Simulation summary

At the PBE level, LiNbSe3 (space group C2/c) (remark: doubtful: it includes the strain energy of another functional's geometry) shows an energy relative to the C2/m order of 39.63 meV/atom. At the vdW-DF-cx level, beta-zirconium(IV) molybdate (-1.5% (010) biaxial strain) shows an energy relative to the unstrained cell of 3.268 meV/atom and a mean in-plane stress, positive in tension of -2.630 GPa. According to PBE, NbCd3 (space group Pm-3m) has a volume of 20 Å³/atom. Experiment gives it a volume of 18.72 Å³/atom (diffraction). At the r²SCAN level, Mo (space group Im-3m) shows a density of states at the Fermi level of 0.545 states/eV per atom, a mean Fermi velocity of 8.522 10⁵ m/s, a shear modulus (Hill average) of 128.2 GPa, a Young's modulus (Hill average) of 332.9 GPa, an elastic constant C11 of 497.0 GPa and an elastic constant C12 of 164.1 GPa. When it is measured, the shear modulus is 120 GPa (bcc), the Young's modulus is 331 GPa (298 K), the C11 is 463.7 GPa (bcc, 298 K) and the C12 is 176 GPa (bcc). At the HSE06@PBE level, ordered W0.5Mo0.5S2 (space group P-6m2) ([0001] axis strained uniaxially by +1.5%) shows a calculated band gap of 1.5 eV. In experiments on unstrained W0.5Mo0.5S2 (alloy, P63/mmc), the band gap is 1.4 eV (photoluminescence at ambient conditions). At the PET-OMAD-S (machine-learned potential) level, Sn2GeP4 (space group P21/m) shows a volume of 26 Å³/atom. According to PBEsol, Au5Sb (space group R32) (+1.6% (0001) biaxial strain) (remark: doubtful) has a lattice constant c of 13.73 Å. According to PBE, LaPb2TaO6 (space group Amm2) has a lowest optical phonon at the zone centre (negative if imaginary) of 32.54 cm⁻¹.